DFT results

crystal & symmetry & system & method & remark & highest zone-center phonon [cm-1] & observed \\
\hline
TiMo$_{3}$Fe$_{8}$ & P3m1, #156 & - & PET-OMat-S (machine-learned potential) & without LO-TO splitting & 368 & - \\
Hf2Nb2CN3 & R-3m & - & PET-MAD-S 1.6 (machine-learned potential) & without LO-TO splitting & 616 & - \\
Ga$_{2}$AlNAs$_{2}$ & P3m1, #156 & - & r²SCAN & without LO-TO splitting & 571 & - \\
cubic ZrN & - & (001) in-plane biaxial strain of +0.8% & PET-OMAD-S (machine-learned potential) & without LO-TO splitting & 501 & - \\
RbAgCl2 & P4/mmm & - & PET-OMat-S (machine-learned potential) & without LO-TO splitting & 205 & - \\
Se & P3$_{1}$21, #152 & ε$_{biax}$ = +3% in the (0001) plane, all other strains zero & r2SCAN+rVV10 & without LO-TO splitting & 239 & unstrained Se (trigonal, P3121): highest zone-centre phonon 29.5 meV (A1 mode, Raman) \\
HfTaB$_{2}$ & P4/mmm, #123 & keeping the HfTaC$_{2}$ lattice & PBEsol & without LO-TO splitting & 723 & - \\
TlInPAs & Pmm2, #25 & - & PBE & without LO-TO splitting & 275 & - \\
cassiterite (SnO$_{2}$) & - & -3% [001] uniaxial strain & rigid-ion Morse (force field) & without LO-TO splitting & 865 & unstrained SnO2 (rutile (cassiterite), P42/mnm): highest zone-centre phonon 773 cm⁻¹ (Raman) \\
RbBiO$_{2}$ & C2/c, #15 & - & AM05 & without LO-TO splitting & 509 & - \\
PbCdSSe & R3m, #160 & pressure: 1 GPa & PET-OMat-S (machine-learned potential) & without LO-TO splitting & 204 & - \\
WNi & P4/mmm, #123 & - & LDA & without LO-TO splitting & 232 & - \\
MgLi$_{2}$ & Fd$\bar{3}$m, #227 & (001) in-plane biaxial strain of +2% & LDA & without LO-TO splitting & 533 & - \\
ordered Ga$_{0.2}$Al$_{0.8}$Sb & R3m, #160 & - & r2SCAN+D3(BJ) & without LO-TO splitting & 336 & - \\
Cu$_{2}$TiWO$_{6}$ & R3, #146 & - & PET-OMAD-S (machine-learned potential) & doubtful; without LO-TO splitting & 785 & - \\
ordered Si$_{0.5}$Ge$_{0.5}$ & R$\bar{3}$m, #166 & +2% [11$\bar{2}$0] uniaxial strain & PBEsol & without LO-TO splitting & 466 & Si0.5Ge0.5 (diamond-type random alloy, Fd-3m): highest zone-centre phonon 490 cm⁻¹ (film, 300 K, Raman scattering) \\
wurtzite CdO & P63mc & - & SevenNet-0 (machine-learned potential) & without LO-TO splitting & 419 & CdO (rocksalt, Fm-3m): highest zone-centre phonon 262 cm⁻¹ (infrared measurements) \\
ordered GaTe$_{0.5}$Se$_{0.5}$ & P3m1, #156 & - & MACE-MPA-0+D3(BJ) (machine-learned potential) & without LO-TO splitting & 265 & - \\
HfN & P6$_{3}$/mmc, #194 & ε$_{biax}$ = -3% in the (0001) plane, all other strains zero & PBE & without LO-TO splitting & 678 & - \\
ordered Ge$_{1.5}$Si$_{1.5}$N$_{4}$ & C2, #5 & - & PET-OMat-S (machine-learned potential) & without LO-TO splitting & 893 & - \\
Cu$_{2}$AsCl & P3m1, #156 & - & PBE & without LO-TO splitting & 277 & - \\
Ga$_{4}$TeSe$_{2}$S & P3m1, #156 & - & PBE+D3(BJ) & without LO-TO splitting & 317 & - \\
SrGa$_{2}$ & P6/mmm, #191 & -4.5% [1$\bar{1}$00] uniaxial strain & PBEsol & without LO-TO splitting & 251 & - \\
Bi3Fe2AlO9 & Cmmm & - & PET-OMat-S (machine-learned potential) & without LO-TO splitting & 754 & - \\
CoCl$_{2}$ & - & sheet, uniaxially strained in-plane by +0.5%, normal to a shortest lattice vector & PBE & without LO-TO splitting & 243 & - \\
IrCoGe$_{2}$ & P2$_{1}$, #4 & - & MACE-MPA-0 (machine-learned potential) & without LO-TO splitting & 276 & - \\
antifluorite Li$_{2}$Se & - & - & r2SCAN+D3(BJ) & without LO-TO splitting & 362 & - \\
ZnPb$_{3}$O$_{4}$ & P4mm, #99 & +0.5% [100] uniaxial strain & PBE+D3(BJ) & without LO-TO splitting & 483 & - \\
ScTe & Fm$\bar{3}$m, #225 & keeping the ScSe lattice & PET-MAD-S 1.6 (machine-learned potential) & without LO-TO splitting & 316 & - \\
ordered Sn$_{0.25}$Si$_{0.75}$ & Fmm2, #42 & (010) in-plane biaxial strain of -1.5% & SevenNet-l3i5 (machine-learned potential) & without LO-TO splitting & 457 & - \\
WO3 & P4/nmm & -3% biaxial strain in the (001) plane, other dimensions held & PBEsol & without LO-TO splitting & 1153 & - \\
ZrZnSi & P$\bar{6}$2m, #189 & - & MACE-MPA-0 (machine-learned potential) & without LO-TO splitting & 311 & - \\